DFT results

1. Sc5IrAu2 (Pbam, orthorhombic): r²SCAN atomic volume 20 Å^3/atom
2. ZrNbHgC (P-3m1, trigonal): r²SCAN density of states at the Fermi level with spin-orbit coupling 0.35 per eV per atom
3. FeB-type ThSi: r²SCAN interband imaginary permittivity ε″ at 0.5 eV 71, interband imaginary permittivity ε″ at 0.75 eV 55, interband imaginary permittivity ε″ at 1 eV 48, interband imaginary permittivity ε″ at 1.25 eV 36, interband imaginary permittivity ε″ at 1.5 eV 32, interband imaginary permittivity ε″ at 2 eV 21
4. NaLi2CoH6 (P-3m1, trigonal): r²SCAN shifted to the HSE06 gap index of refraction at 589 nm for light polarized perpendicular to the c-axis 1.74, real part of the refractive index for E ∥ c at 589 nm 1.68
5. CsKMo3O10 (P-1, triclinic): r²SCAN atomic volume 17 Å^3/atom [expt.: volume 16.22 Å³/atom (293 K, diffraction)]
6. Ba2Rh3 (Fdd2, orthorhombic): r²SCAN atomic volume 24 Å^3/atom
7. CsNi(CN)2Cl (I4/mmm, tetragonal): r²SCAN shifted to the HSE06 gap refractive index n (λ → ∞) 1.76, electronic dielectric constant 3.09, refractive index n (λ = 589 nm) 1.79, zero-frequency electronic birefringence Δn(0) 0.053, Δn at 589 nm 0.030, Abbe value 27
8. Sm2CdGe2 (P4/mbm, tetragonal): r²SCAN unscreened intraband plasma energy 2.80 eV, lowest bare plasma energy over all polarisations 2.57 eV, lowest plasmon frequency 14.43 eV, solar absorptance of an opaque sample 51 %, visible transmittance T_vis at a film thickness of 10 nm 21 %, width of the photon-energy range with hyperbolic dispersion 0.00 eV